First-principles data

formula; symmetry; system; functional; remark; result; lab value
matlockite-type SrFBr; P4/nmm; uniaxially strained by -3% along [110], zero transverse strain; DFT (PBE); doubtful; harmonic average of the effective mass of holes over crystal directions 1.167 m_e; -
VB; Fm-3m; -0.75% uniaxial strain along [110]; PET-OMat-S (machine-learned potential); -; cell volume per atom 9.8 Å³ per atom; unstrained VB (Cmcm): volume 9.16 Å³/atom (295 K, diffraction)
NaBiS2; R-3m; at 4.5 GPa; PBE+D3; -; "polycrystalline shear modulus in the Voigt-Reuss-Hill approximation 34.02 GPa; Young's modulus (Voigt–Reuss–Hill average) 86.39 GPa; single-crystal elastic constant C11 118.0 GPa; single-crystal elastic constant C12 38.11 GPa; single-crystal elastic constant C13 44.80 GPa"; -
PdCo2; Immm; -; DFT (PBE); -; "density of states within about 0.2 eV of the Fermi energy 1.101 states/eV per atom; Fermi velocity averaged over the Fermi surface 2.903 10⁵ m/s; spin polarization near the Fermi level -75.82 %; maximum atom-resolved spin moment 1.792 Bohr magnetons"; -
cubic perovskite CaSnO3; Pm-3m; -; revTPSS; -; CBM effective mass 0.21 m_e; -
HfVN2; P-6m2; -; DFT (PBE); -; "density of states within about 0.2 eV of the Fermi energy 0.462 states/eV per atom; Fermi velocity averaged over the Fermi surface 3.160 10⁵ m/s"; -
rock-salt AlSb; Fm-3m; -; PBE+D3(BJ); -; "density of states within about 0.2 eV of the Fermi energy 0.557 states/eV per atom; Fermi velocity averaged over the Fermi surface 8.888 10⁵ m/s; energy relative to zinc blende 134.3 meV per atom"; -
Ni2Cu3Al3; P-6m2; -; DFT (PBE); -; "ρ 6.043 g/cm³; average nearest-neighbor distance ⟨dNN⟩ 2.400 angstrom; cell length a 4.054 angstrom; lattice parameter c 7.509 angstrom; mean distance between the nickel site and the 11 closest atoms 2.544 angstrom"; -
Mg2ZnO3; P-3m1; -2.4% (0001) biaxial strain; GW (G0W0@PBE); -; calculated direct band gap 5.365 eV; -
BaSrZr2O6; Imm2; -; BLYP; -; calculated direct band gap 3.452 eV; -
LaSc3N4; Pm-3m; Imma ordering, 50% unlike pairs; PET-OMAD-S (machine-learned potential); -; E_form -1.53 eV per atom; -
MnCoNi2; Pmm2; -4.5% biaxial strain in the (001) plane; MEAM (force field); -; cell volume per atom 10.8 Å³ per atom; -
HfAsI; P3m1; +2% (0001) biaxial strain; PBE+D3(BJ); -; "strain energy Es 6.919 meV per atom; average in-plane stress (tensile positive) 2.002 GPa"; -
YAgSi; P-62m; -; DFT (PBEsol); doubtful; density of states within about 0.2 eV of the Fermi energy 0.164 states/eV per atom; -
Y2In2AlN5; R-3m; -; DFT (PBEsol); -; cell volume per atom 12.4 Å³ per atom; -
HfZrSiGeO8; I-4m2; +3% uniaxial strain along [110]; PET-OMat-S (machine-learned potential); -; cell volume per atom 11.6 Å³ per atom; -
ZrNb2N3; P-62m; -; DFT (PBE); -; density of states within about 0.4 eV of the Fermi energy 0.341 states/eV per atom; -
Sr2HfSnO6; I4/m; -1.5% (001) biaxial strain; PET-OMat-S (machine-learned potential); -; cell volume per atom 13.5 Å³ per atom; -
LaNbO4; P-4m2; on the lattice of YNbO4; r2SCAN meta-GGA; -; harmonic average of the effective mass of holes over crystal directions 1.297 m_e; -
La6MgInC2; P4/mmm; -; SevenNet-0 (machine-learned potential); -; K0 56 GPa; -
RhAuPb4; I422; +1% (001) biaxial strain; PET-OMat-S (machine-learned potential); -; "strain energy Es 1.264 meV per atom; average in-plane stress (tensile positive) 0.804 GPa"; -
K2Bi4S7; C2/c; -; r2SCAN meta-GGA; -; CBM effective mass 0.98 m_e; -
Mo2Rh2Cu; I4mm; -; SevenNet-0 (machine-learned potential); -; E_form -0.13 eV per atom; -
InVO4; I41/a; -; r2SCAN meta-GGA; -; CBM effective mass 1.19 m_e; -
K3Na2Cl5; Immm; +1% uniaxial strain along [010]; HSE06@PBE; -; calculated direct band gap 6.381 eV; -
BaSrTi2O6; Fm-3m; +0.75% (001) biaxial strain; DFT (PBE); -; cell volume per atom 12.8 Å³ per atom; -
Fe2Co3Pt; Cmmm; -; DFT (PBEsol); -; "density of states within about 0.2 eV of the Fermi energy 0.860 states/eV per atom; spin polarization near the Fermi level -63.21 %; maximum atom-resolved spin moment 2.718 Bohr magnetons"; -
Li12Sc4SO11; Amm2; -; PET-OMat-S (machine-learned potential); -; cell volume per atom 12.1 Å³ per atom; -
As6SSe4Te4; -; sheet, lattice fixed to that of Sb6SSe4Te4; DFT-LDA; doubtful: a control may not isolate what it is meant to, or may not be quite as described; harmonic average of the effective mass of holes over crystal directions 0.883 m_e; -
corundum-type Ti2O3; -; +1% [11-20] uniaxial strain; DFT (PBE); -; "strain energy Es 0.664 meV per atom; uniaxial stress (tension positive) 2.324 GPa"; -
D022 TiAl3; I4/mmm; at 1.5 GPa; EAM (force field); doubtful: it relaxed to a cell whose proportions differ from the given one's by over 8%; cell volume per atom 16.5 Å³ per atom; -
InGa3Al2N6; P-4m2; (001) biaxial strain, ε∥ = +3%, ε⊥ = 0; DFT (PBE); doubtful; direction-averaged optical dielectric constant 6.430; -